Simulation summary

crystal; space group; system; functional; result; observed
WGeSi; Cmmm, orthorhombic; +1.2% biaxial strain in the (001) plane; DFT-PBE; "a 4.710 angstrom; lattice constant b 8.172 angstrom; lattice constant c 4.630 angstrom; ρ_calc 10.61 g/cm3; ⟨dNN⟩ 2.659 angstrom; minimum distance from Si to its nearest neighbors 2.623 angstrom"; -
SrCaTi2O6; I-42m, tetragonal; -; DFT-PBEsol; "a 5.407 angstrom; lattice constant c 7.809 angstrom; ρ_calc 4.646 g/cm3; ⟨dNN⟩ 2.057 angstrom; minimum distance from O to its nearest neighbors 1.949 angstrom; largest O–ligand distance in the first coordination shell 1.952 angstrom"; -
Fe2AlO4 spinel; Fd-3m, cubic; -1.5% biaxial strain in the (111) plane; DFT-PBEsol; "a 8.218 angstrom; ρ_calc 4.853 g/cm3; ⟨dNN⟩ 1.858 angstrom; minimum distance from O to its nearest neighbors 1.779 angstrom; largest O–ligand distance in the first coordination shell 1.786 angstrom; strain perpendicular to the (111) plane 1.512 %"; unstrained Fe2AlO4 (Fd-3m): a = 8.31 Å (powder XRD)
MoWS4; P-6m2, hexagonal; -2% biaxial strain in the (0001) plane; PBE+D3(BJ); "a 3.088 angstrom; lattice constant c 12.18 angstrom; ρ_calc 6.735 g/cm3; ⟨dNN⟩ 2.391 angstrom; minimum distance from W to its nearest neighbors 2.395 angstrom; largest W–ligand distance in the first coordination shell 2.395 angstrom"; -
Hg4Zn4S7Se; P3m1, trigonal; -1.5% uniaxial strain along [0001]; DFT-PBE; "a 4.069 angstrom; lattice constant c 26.45 angstrom; ρ_calc 5.987 g/cm3; ⟨dNN⟩ 2.444 angstrom; minimum distance from Zn to its nearest neighbors 2.335 angstrom; largest Zn–ligand distance in the first coordination shell 2.483 angstrom"; -
SnSi6C7; R3m, rhombohedral; -; DFT-PBEsol; "a 3.149 angstrom; lattice constant c 54.29 angstrom; ρ_calc 3.968 g/cm3; ⟨dNN⟩ 1.895 angstrom; minimum distance from Si to its nearest neighbors 1.841 angstrom; largest Si–ligand distance in the first coordination shell 1.922 angstrom"; -
HgZnSSe; P3m1, trigonal; -; DFT-PBEsol; "a 4.018 angstrom; lattice constant c 6.785 angstrom; ρ_calc 6.599 g/cm3; ⟨dNN⟩ 2.438 angstrom"; -
PtNi3Si4; R3, rhombohedral; at 6 GPa; DFT (LDA); "a 6.415 angstrom; lattice constant c 7.751 angstrom; ρ_calc 8.718 g/cm3; ⟨dNN⟩ 2.326 angstrom; minimum distance from Ni to its nearest neighbors 2.304 angstrom; largest Ni–ligand distance in the first coordination shell 2.884 angstrom"; -